Gd3Co (Pnma): calculated and measured properties

Density: expt.: 8.29 g/cm³ (Fe3C type, single crystal, X-ray density, single-crystal X-ray diffraction) | calculated: r2SCAN meta-GGA 8.24 g/cm³
Volume: expt.: 26.57 Å³/atom (diffraction) | calculated: r2SCAN meta-GGA 26.73 Å³/atom